Crystal	Space group	expt.	Functional	Longitudinal speed of sound [km/s]	Transverse speed of sound [km/s]	Debye temperature [K]
A15 GeNb3	Pm-3n, cubic	longitudinal speed of sound 5.78 km/s (300 K), transverse speed of sound 2.9 km/s (300 K), Debye temperature 302 K (calorimetric, crystalline, low-temperature limit)	r²SCAN+D4	5.61	2.73	355
pyrite-type CoSe2	-	Debye temperature 345 K (calorimetric, low-temperature specific heat)	optB86b-vdW	5.16	3.11	403
cubic BaO3Sn	Pm-3m, cubic	longitudinal speed of sound 6373 m/s (cubic, ceramic, about 95% dense, ultrasonic pulse-echo), transverse speed of sound 3333 m/s (cubic, single crystal, 298 K), Debye temperature 497 K (cubic, single crystal, calorimetric)	vdW-DF3-opt2	6.21	3.68	501
CsCl-type CsI	-	longitudinal speed of sound 2.225 km/s (CsCl type, 286 K, Hill average from single-crystal constants, ultrasonic pulse), transverse speed of sound 1.276 km/s (CsCl type, 286 K, Hill average from single-crystal constants, ultrasonic pulse), Debye temperature 124 K (single crystal)	vdW-DF2	2.28	1.29	114
Na2Ti2Sb2O	I4/mmm	Debye temperature 209 K (calorimetric, low-temperature heat capacity fit)	PBE	4.34	2.39	285
Pt	-	longitudinal speed of sound 4152 m/s (polycrystal), transverse speed of sound 1.67 km/s (298 K), Debye temperature 225 K	revPBE	3.83	1.54	206
cubic In3La	Pm-3m, cubic	Debye temperature 168.5 K (calorimetric, from lattice specific heat above 20 K)	PBEsol	3.62	2.03	227
cubic KO3Ta	-	Debye temperature 594 K (cubic perovskite, from elastic constants, low-temperature limit)	vdW-DF3-opt2	7.31	4.29	600
NTi	-	longitudinal speed of sound 9.4 km/s (Brillouin scattering), transverse speed of sound 5.72 km/s (Brillouin scattering), Debye temperature 650 K	revPBE	9.80	5.84	901
tetragonal BiCuOSe	P4/nmm, tetragonal	longitudinal speed of sound 3.29 km/s (polycrystal, 295 K, ultrasonic pulse-echo), transverse speed of sound 1900 m/s (298 K), Debye temperature 243 K (polycrystal, from elastic constants, from ultrasonic speeds of sound)	revPBE	3.52	1.76	220
rutile F2Mn	-	longitudinal speed of sound 5.742 km/s (rutile, 293 K, Hill average of single-crystal constants, pulse ultrasonic), transverse speed of sound 2.76 km/s (rutile, polycrystal), Debye temperature 367 K (rutile, from elastic constants)	LAK	5.88	2.56	349
rhombohedral Ni3O6Te	R3, rhombohedral	-	PBE	6.43	3.36	509
LiCa3OsO6	R-3c	-	LDA	6.22	3.47	511
YAB (Al3B4O12Y)	-	Debye temperature 820 K (calorimetric, approximate value, from 1.5-25 K data, specific heat)	rev-vdW-DF2	9.03	4.69	736
filled skutterudite LaOs4Sb12	-	Debye temperature 270 K (single crystal, calorimetric, relaxation calorimetry)	LAK	4.36	2.53	283
AlB2-type B2Ta	-	Debye temperature 545 K	revPBE+D3	7.02	4.20	666